Ca2RuIrGaSi (Pmm2) / PET-MAD-S 1.6 (machine-learned potential) / formation energy -0.68 eV atom⁻¹
LaIrZn (P-6m2) / WC / formation energy -0.51 eV atom⁻¹
Li2TaBiO6 (R3) / SevenNet-l3i5+D3(BJ) (machine-learned potential) / formation energy -2.01 eV atom⁻¹
B2 PdCu (Pm-3m) / RPA@r2SCAN / formation energy -0.16 eV atom⁻¹ [lab value: formation enthalpy = -25.3 kJ/mol, or -0.131 eV/atom]